* Hf$_4$S$_5$SeTe$_2$ (No. 156), at 2 GPa: PBE+D3(BJ) volume 22.3 Å³/atom
* MnGaSe2Br (P2/m): PET-OMat-S (machine-learned potential) (remark: not the ground state) volume 25.6 Å³/atom
* Ge5HfN8 (Pm): PET-OMAD-S (machine-learned potential) volume 13.1 Å³/atom
* Al7P4As3 (R3m): PET-OMat-S (machine-learned potential) volume 22.0 Å³/atom
* SrZrC$_2$I$_2$ (No. 8), +0.8% biaxial strain in the (001) plane: DFT (LDA) volume 23.4 Å³/atom
* NaOH (No. 57), -0.75% biaxial strain in the (010) plane: MACE-MPA-0+D3(BJ) (machine-learned potential) (remark: doubtful: it relaxed to a cell whose proportions differ from the given one's by over 8%) volume 9.8 Å³/atom [observed: unstrained NaOH (P21/m): volume 10.98 Å³/atom (diffraction)]
* YbMn$_2$SbBi (No. 156): DFT (PBEsol) volume 24.5 Å³/atom
* PdPt$_5$ (No. 187): SevenNet-l3i5 (machine-learned potential) volume 15.7 Å³/atom
* HfZrNbN$_3$ (No. 44), -0.8% biaxial strain in the (001) plane: rev-vdW-DF2 volume 11.3 Å³/atom
* MoAl$_2$ (No. 141), -1% biaxial strain in the (001) plane: PET-OMAD-S (machine-learned potential) volume 14.7 Å³/atom
* LaSc$_2$S$_4$Cl (No. 123): DFT (PBEsol) volume 27.8 Å³/atom
* Ca$_6$N$_2$PSb (No. 123): PET-OMat-S (machine-learned potential) volume 22.1 Å³/atom
* LaNi$_4$Cu (No. 187), +1.5% uniaxial strain along [0001]: CHGNet 0.3.0 (machine-learned potential) volume 14.5 Å³/atom
* MoSi2C3 (Imm2), -0.75% uniaxial strain along [100]: DFT (PBE) volume 11.3 Å³/atom
* alpha-GeSe: rev-vdW-DF2 volume 24.4 Å³/atom [observed: volume 22.91 Å³/atom (diffraction)]
* Hg$_2$Ga$_2$Se$_3$Te (No. 156): PBE+D3(BJ) volume 27.0 Å³/atom